Simulation summary

Crystal  Symmetry  Case  experimental value  Functional  Remark  Result
hexagonal NbS  P-6m2, hexagonal  -  -  r2SCAN, for the best-conducting or the mean polarisation  -  lowest plasmon resonance energy (max-conductivity or avg. polarization) 1.83 eV
Cr2SnSeO8  Cmmm  -  -  r2SCAN+U  -  maximum magnetic moment on an individual atom 2.37 Bohr magnetons; μ0M 0.00 T; energy advantage of parallel spin alignment over the best alternative arrangement -45 meV per magnetic atom
YCoGa2  Cmmm  -  -  r2SCAN+rVV10  -  volume per atom 18 Å3/atom
orthorhombic Sr2ZnSi3  Imm2, orthorhombic  -  -  r2SCAN  -  formation energy from the elements -0.4 eV atom⁻¹
Ca5Hg3  I4/mcm  -  volume = 30.81 Å³/atom (diffraction)  r2SCAN  -  volume per atom 31 Å3/atom
AuScS2  R-3m  -  -  AMSET without the carriers' screening of phonons (r2SCAN's bands fitted to HSE06's, with spin-orbit coupling)  -  AMSET electron drift mobility at T = 300 K 65 cm²/(V s); maximum n-type power factor at 300 K (AMSET) 14.3 μW/(cm K²); Seebeck coefficient calculated with AMSET at 300 K and an electron concentration of 10¹⁹ cm⁻³ -347 uV/K; zT_max (n-type, 300 K, assumed κ_lat) 0.35; μe (AMSET, 300 K, second-best axis) 71 cm²/(V s); 1/τ_POP (electrons, pure crystal, 300 K) 43.6 per ps
orthorhombic Li3AgS2  Ibam, orthorhombic  -  -  HSE06  -  volume per atom 17 Å3/atom
(11-3)-oriented monoclinic Sr2ScSbO6 surface  P2_1/c, monoclinic  -  -  r2SCAN  -  E_surf 1.5 J/m^2
tetragonal Hf3Ni4Sb4  I-42m, tetragonal  -  -  r2SCAN  -  volume per atom 20 Å3/atom
(3-1-21)-oriented rhombohedral La6MoO12 surface  R-3, rhombohedral  -  -  r2SCAN  -  ionisation energy 5.5 eV
monoclinic Cu2MgSiSeS3  Cm, monoclinic  -  -  r2SCAN+rVV10  -  calculated energy band gap 1.9 eV
tetragonal AgZn2InPo4  I-42m, tetragonal  temperature: 300  -  Boltzmann equation in PET-MAD, on a structure that the potential relaxed and DFT didn't  without scattering by electrons  average lattice thermal conductivity at 300 K from the Boltzmann transport equation with a machine-learned potential 4.15 W/m-K; lattice thermal conductivity along the most conductive direction at 300 K from the Boltzmann transport equation with a machine-learned potential 4.24 W/m-K; lowest principal lattice thermal conductivity (LTC) at 300 K from a phonon BTE calculation with a machine learning potential (MLP) 3.97 W/m-K; κph anisotropy ratio (max/min, 300 K, MLFF + BTE) 1.07; average isotopically pure lattice thermal conductivity at 300 K (BTE, machine-learning potential) 4.17 W/m-K; κL along a at 300 K (MLIP, BTE) 4.24 W/m-K
chalcopyrite BeSiAs2  -  -  -  a thermal average over PBEsol's bands (fitted to HSE06's, with spin-orbit coupling)  -  hole transport effective mass m*σ from HSE06 bands 0.403 m_0
tetragonal SrAl4  I4/mmm, tetragonal  -  -  r2SCAN  -  formation energy from the elements -0.3 eV atom⁻¹
(001)-oriented orthorhombic Sc5In2O2 surface  Imma, orthorhombic  -  -  r2SCAN  -  electron work function 3.5 eV
trigonal LuSnSbO6  P312, trigonal  -  -  PBEsol  -  net magnetic moment μ 0.0 Bohr magnetons per atom
orthorhombic Mg3MoN4  Pmn2_1, orthorhombic  -  -  r2SCAN+rVV10  -  modulus of rigidity (G) 58 GPa; Young modulus 152 GPa
tetragonal BaSrCu2O4  P4/mmm, tetragonal  -  -  Boltzmann equation in r2SCAN+U  without scattering by spins  ratio of maximum to minimum directional lattice thermal conductivity at 300 K from the Boltzmann transport equation with r2SCAN+U 2.30; lattice thermal conductivity along the least conductive direction at 300 K (BTE, r2SCAN+U) 3.66 W/m-K; r2SCAN+U BTE lattice thermal conductivity κ_lat at 300 K, averaged over x, y and z 6.83 W/m-K; average lattice thermal conductivity at 300 K for a grain size of 50 nm (r2SCAN+U) 4.2 W/m-K
D023 HfAl3  -  -  band gap = 0 eV (metallic, no gap)  rev-vdW-DF2  -  calculated energy band gap 0.0 eV
cubic CuBC4N4  P-43m, cubic  -  -  r2SCAN  -  formation energy from the elements 0.2 eV atom⁻¹
stannite-type Cu2MgSnS4  -  -  band gap = 1.6 eV  HSE06  -  calculated lowest direct bandgap 1.51 eV; calculated band gap with SOC 1.50 eV
orthorhombic MgCoNi  Amm2, orthorhombic  -  -  PBEsol  -  average phonon-limited current spin polarization 71 %; highest spin polarisation of the phonon-limited conductivity along any direction 76 %; absolute value of the average spin polarisation of the phonon-limited current 71 %; phonon-limited electrical resistivity at 300 K in the lowest-resistivity direction 11.70 uOhm cm
hexagonal LiBaSb  P6_3/mmc, hexagonal  -  -  r2SCAN  -  r2SCAN Boltzmann-transport lattice thermal conductivity κl along the best-conducting direction at 300 K 3.70 W/m-K
tetragonal ZnBe3Te4  I-42m, tetragonal  -  -  r2SCAN+rVV10  -  D_calc 5.27 g/cm3; energy above the lowest-energy combination of other phases 10 meV/atom; cohesion energy 3.39 eV atom⁻¹
orthorhombic Ca2LaSi4  Immm, orthorhombic  -  -  phonons alone in r2SCAN, at 300 K  -  r2SCAN electron mean free path at 300 K, including any spin-orbit correction 6.1 nm; ρph(300 K) 39.93 uOhm cm
orthorhombic BiSc3Te2  Immm, orthorhombic  -  -  r2SCAN+D4  -  modulus of rigidity (G) 36 GPa; Young modulus 93 GPa
tetragonal CaLa2Cu2O6  I4/mmm, tetragonal  -  -  r2SCAN+U  -  calculated lowest direct bandgap 1.80 eV
(11-21)-oriented hexagonal TbNi2Ir3 surface  P6/mmm, hexagonal  treated as non-magnetic  -  r2SCAN  -  electron work function 4.7 eV
cubic InP  F-43m, cubic  temperature: 300, grain: 20  thermal conductivity = 70 W/(m K) (zincblende, 298 K)  Boltzmann equation in PET-MAD, on a structure that the potential relaxed and DFT didn't  -  average lattice thermal conductivity at 300 K from the Boltzmann transport equation with a machine-learned potential 68.08 W/m-K; lattice thermal conductivity along the most conductive direction at 300 K from the Boltzmann transport equation with a machine-learned potential 68.08 W/m-K; lowest principal lattice thermal conductivity (LTC) at 300 K from a phonon BTE calculation with a machine learning potential (MLP) 68.08 W/m-K; κph anisotropy ratio (max/min, 300 K, MLFF + BTE) 1.00; average isotopically pure lattice thermal conductivity at 300 K (BTE, machine-learning potential) 68.66 W/m-K; mean ratio of phonon linewidth to phonon frequency at 300 K from the Boltzmann equation with MLIP force constants 0.28 %
cubic Sr2Ge  Fm-3m, cubic  -  -  HSE06  -  calculated energy band gap 0.8 eV
half-Heusler TiPtSn  -  -  -  r2SCAN  -  D_calc 10.14 g/cm3; energy above the lowest-energy combination of other phases -259 meV/atom; cohesion energy 5.48 eV atom⁻¹
hexagonal Zr2ZnN  P6_3/mmc, hexagonal  -  -  PBEsol  -  volume per atom 16 Å3/atom